Computed values

WC gives Nb₃CoAl₃Si₂ (P6̄2m) a volume of 14.6 Å³/atom.
r²SCAN predicts that Ba₂SrSnO (P4/mmm) has a volume of 31.0 Å³/atom.
PBEsol predicts that B₇N₅As₂ (I4̄m2) has a volume of 7.8 Å³/atom.
PBEsol gives In₄Sb₃P (Cm) a volume of 32.1 Å³/atom.
SG4 predicts that tantalum arsenide (TaAs) (P6̄2m) has a volume of 19.5 Å³/atom.
rVV10 gives Cu2WBr6 (R-3) (remark: doubtful) a volume of 26.1 Å³/atom.
PBEsol predicts that SrGa₄O₇ (C2/c) (+1.6% uniaxial deformation along [001]) has a volume of 14.3 Å³/atom. Experiment gives unstrained SrGa4O7 (C2/c) a volume of 14.11 Å³/atom (diffraction).
r2SCAN+rVV10 gives GeSeH₂ (Cm) a volume of 21.0 Å³/atom.
PBEsol predicts that NaScCdH6 (P-6) has a volume of 9.7 Å³/atom.
r²SCAN gives LaRhSi₃ (I4mm) a volume of 18.0 Å³/atom.
r2SCAN-L gives GaAlP₂ (C2/m) (2 GPa) a volume of 20.1 Å³/atom.
HSE12s gives NbTaW₂Si₂ (Fmm2) a volume of 15.1 Å³/atom.
BLYP gives IrPtSi (F-43m) a volume of 16.0 Å³/atom.
r2SCAN+D3(BJ)-ATM predicts that calcium hexafluorotitanate (CaTiF₆) (R3̄) has a volume of 17.4 Å³/atom. In experiments on CaTiF6 (R-3m), the volume is 16.99 Å³/atom (diffraction).
PET-OMAD-S (machine-learned potential) predicts that lithium niobate-type zinc metagermanate (+2% uniaxial deformation along [112̄0]) has a volume of 9.6 Å³/atom.
MACE-MPA-0 (machine-learned potential) predicts that potassium nitrite (KNO₂) (Amm2) (remark: doubtful: it relaxed to a cell whose proportions differ from the given one's by over 8%) has a volume of 17.9 Å³/atom. In experiments on KNO2 (Cm), the volume is 18.41 Å³/atom (diffraction).
PBEsol gives V₆CN₅ (P3̄m1) a volume of 8.5 Å³/atom.
r²SCAN predicts that MgHfZn (P4/nmm) has a volume of 19.1 Å³/atom.
r²SCAN predicts that Fr2Cs3NaH6 (Cm) has a volume of 29.6 Å³/atom.
r²SCAN predicts that Nb3N5 (Cmcm) has a volume of 12.8 Å³/atom.
PBEsol predicts that InGa₂P₂As (Imm2) has a volume of 22.6 Å³/atom.
LDA gives Co2WAl (P4/mmm) a volume of 11.7 Å³/atom.
HSE06 predicts that Ba₂SbZnN (P4/mmm) has a volume of 28.3 Å³/atom.
PBEsol gives SrAgSi3 (I4mm) (+2.4% biaxial strain in the (110) plane) a volume of 19.7 Å³/atom.
HSE03 predicts that Nb₃V₂Zn (Cmmm) (remark: doubtful: it relaxed to a cell whose proportions differ from the given one's by over 8%) has a volume of 15.9 Å³/atom.
HSE06 gives Gd₃HfO (P4̄m2) (remark: doubtful: the cells may be in different spin or electronic states, so their differences needn't come from the stated change) a volume of 23.8 Å³/atom.
r2SCAN+rVV10 predicts that 2H-WTe2 (P63/mmc) (+2.4% biaxial strain in the (0001) plane) has a volume of 26.6 Å³/atom.
AM05 predicts that Mg₃CdO₄ (Cmmm) has a volume of 10.5 Å³/atom.
r²SCAN predicts that InAl₂BP₄ (R3m) has a volume of 19.5 Å³/atom.
r²SCAN gives MgZn₂S₃ (P3m1) (0.5 GPa) a volume of 20.4 Å³/atom.
r²SCAN gives GePb₂SiC₃Sn (P1) a volume of 18.1 Å³/atom.
rSCAN predicts that ZrPtPdZn (F4̄3m) has a volume of 16.4 Å³/atom.